| Formula | Space group | Case | Functional | Volume [Å³ per atom] | observed |
|---|---|---|---|---|---|
| NaLiS | F-43m | - | rSCAN | 20 | - |
| SrSiF6 | Fm-3m | - | SevenNet-0 (machine-learned potential) | 18 | - |
| ordered SiS0.5Se1.5 | Cm, monoclinic | - | HSE06+D3 | 29 | - |
| CaNi2SiAs | I4mm, tetragonal | - | DFT (LDA) | 15 | - |
| yttrium fluoroselenide | P63mc, hexagonal | - | SCAN+rVV10 | 21 | YSeF (Pnma): volume = 21.28 Å³/atom (diffraction) |
| Pd3Si2 | R-3m, rhombohedral | +2.4% biaxial strain in the (0001) plane | DFT-r2SCAN | 15 | - |
| Li3Cu2 | Fmmm, orthorhombic | - | DFT-PBEsol | 14 | - |
| V2Co3 | I4/mmm, tetragonal | - | PET-OMat-S (machine-learned potential) | 12 | - |
| ordered Cd0.75Zn0.25S | R3m, rhombohedral | - | DFT-PBEsol | 23 | - |
| Ta2NbWRu2 | Cmmm | +1.5% uniaxial strain along [001] | DFT-r2SCAN | 16 | - |
| Ta6W4CuRh | I4/mmm, tetragonal | - | SOGGA11 | 17 | - |
| AlB2-type MgB2 | P6/mmm | -1.5% uniaxial strain along [11-20] | DFT-r2SCAN | 9 | unstrained MgB2 (P6/mmm): volume = 9.68 Å³/atom (diffraction) |
| ordered Hf1.5Zr0.5N | Amm2, orthorhombic | - | DFT-PBEsol | 15 | - |
| TaNi6In | P4/mmm, tetragonal | - | HISS | 12 | - |
| CuHg2GaTe3S | Cm | +3.6% biaxial strain in the (001) plane | N12 | 29 | - |
| VNb2TaC4 | Pmmm, orthorhombic | - | DFT-r2SCAN | 11 | - |
| Na2In3BrCl4 | C2/m, monoclinic | - | BLYP | 32 | - |
| ordered TaAl1.5In0.5 | Fmmm, orthorhombic | - | r²SCAN+SOC | 22 | - |
| In3Al2Ga2SbAs6 | Cm | - | N12 | 25 | - |
| La3AlO | Pm-3m | - | DFT-HSE06 | 25 | - |
| TaZrC | P31m, trigonal | - | DFT-PBEsol | 15 | - |
| CaAu2AgZn2 | P-3m1, trigonal | -3% biaxial strain in the (0001) plane | BEEF-vdW | 20 | - |
| RuB | P63/mmc | - | DFT (LDA) | 10 | - |
| KAgO2 | C2/c, monoclinic | - | r²SCAN+D3(BJ) | 19 | - |